Calculated properties

When hexagonal Sc2O3 in P6_3/mmc is calculated with MS-PBEl, the volume is 12.7 Å³/atom. In experiments on Sc2O3 (Ia-3), the volume is 11.96 Å³/atom (diffraction).

When ilmenite-type MgGeO3 in R-3 is calculated with PBEsol, the theoretical band gap is 3.92 eV. As measured, MgGeO3 (Pbca) has an optical gap of 5.68 eV (polycrystal, 295 K, diffuse reflectance).

When K2TeBr4I2 in I4/m is calculated with HSE06, the formation energy is -1.05 eV/atom.

We ran Stillinger-Weber (force field) on orthorhombic Zn2CdHgS3Se in Amm2 ((100) plane strained biaxially by +0.75%) and found that its lowest optical phonon at the zone centre (negative if imaginary) is 60.60 cm⁻¹.

When monoclinic InGa2BAs2P2 in Cm is calculated with vdW-DF2 (remark: doubtful: it includes the strain energy of another functional's geometry), the formation energy is -0.05 eV/atom.

When rhombohedral Cd3Hg2Zn2Se7 in R3m is calculated with Stillinger-Weber (force field), the bulk modulus is 57 GPa.

When monoclinic In2GaBi3 in Cm is calculated with PET-OMAD-S (machine-learned potential), the bulk modulus is 48 GPa.

When Hf2TaC2N in I4mm is calculated with PBEsol, the resistivity at 300 K is 16.9 μΩ cm.

We ran HSE06 on orthorhombic LiGaSi2O6 in C222 (fixed LiAlSi2O6 cell) and found that its theoretical band gap is 6.51 eV.

When trigonal NaBaLaBr6 in P3 is calculated with PBEsol (remark: doubtful), the electron effective mass is 8.62 m_e.

We ran HSE06 on rhombohedral ordered Cd0.75Hg0.25Te in R3m and found that its lattice constant a is 4.642 Å, its lattice constant c is 45.45 Å, its density is 6.157 g/cm³, its mean distance to the nearest neighbour is 2.841 Å, its shortest distance from Cd to its first shell of neighbours is 2.840 Å and its longest distance from Cd to its first shell of neighbours is 2.846 Å.

We ran PBEsol on orthorhombic Nb3Mo3NiAl in Pmm2 and found that its bulk modulus is 214 GPa.